First-principles data

Crystal, Symmetry, Case, expt., Theory, Remark, Result
TlLiMg3O4, Cm, -, -, DFT (r2SCAN), without LO-TO splitting, highest zone-center phonon 627 cm⁻¹
half-Heusler AlLiSn, "F4̄3m, No. 216", -, -, DFT-PBEsol, -, longitudinal speed of sound in a polycrystal 4.844 km/s; transverse speed of sound in a polycrystal 2.904 km/s; elastic Debye temperature 343.2 K
calcium nitride, "P3̄m1, No. 164", under biaxial strain of -2.4% in the (101̄0) plane, "unstrained Ca3N2 (α, anti-bixbyite, Ia-3): band gap = 1.55 eV", hybrid DFT (HSE06), -, calculated band gap 2.75 eV
Mg₂PtO₄ (magnesium platinum oxide), "Cmmm, No. 65", -, -, TASK, -, calculated band gap 2.66 eV
MgLiCuSnS4, I-4, "+3% biaxial strain in the (001) plane, other dimensions held", -, RS-DDH+SOC, -, calculated smallest direct gap 2.311 eV
CsHgInCl₆ (cesium mercury indium chloride), "P312, No. 149", -, -, DFT-PBEsol, doubtful, hole mass (harmonic mean over directions) 4.250 m_e
As₂Ga₇P₃Sb₂, "R3m, No. 160", -, -, PET-OMat-S (machine-learned potential), -, volume 24.2 Å³ per atom
ordered NaIn₀.₅Ga₀.₅H₂, "Amm2, No. 38", +2.4% strain applied along the [001] axis, -, SOGGA11, "doubtful: the k-mesh, or the interpolation on it, may be too coarse", mean electronic relative permittivity 7.563
ordered La₃Tl₂Al₀.₅Ga₀.₅, "C2/m, No. 12", -, -, DFT (LDA), doubtful: it includes the strain energy of another functional's geometry, formation energy -0.45 eV per atom
H₂Rb₂SSe, "Pm, No. 6", -, -, DFT (r2SCAN), -, hole mass (harmonic mean over directions) 1.049 m_e
CdPb₂S₂Se, "P3m1, No. 156", -, -, hybrid DFT (HSE06), -, calculated band gap 1.18 eV
H₂NNa, "P4̄2₁m, No. 113", under biaxial strain of -1% in the (001) plane, unstrained H2NNa (Fddd): volume = 11.79 Å³/atom (diffraction), DFT (LDA), -, volume 8.6 Å³ per atom
K5AuBr4, C2/m, -, -, DFT (r2SCAN), without LO-TO splitting, highest zone-center phonon 135 cm⁻¹
Zr₆InGa₂N₃ (zirconium indium gallium nitride), "C2/m, No. 12", cell parameters taken from Zr₆AlGa₂N₃, -, DFT-PBEsol, without LO-TO splitting, highest zone-center phonon 548 cm⁻¹
LaYCu₂S₄ (lanthanum yttrium copper sulfide), "P3̄m1, No. 164", under biaxial strain of -0.75% in the (112̄0) plane, -, PET-OMat-S+D3(BJ) (machine-learned potential), -, "energy relative to the unstrained cell 1.022 meV/atom; mean in-plane stress, positive in tension -0.805 GPa"
TaPtAl intermetallic, "I4mm, No. 107", -, -, rev-vdW-DF2, -, formation energy -0.67 eV per atom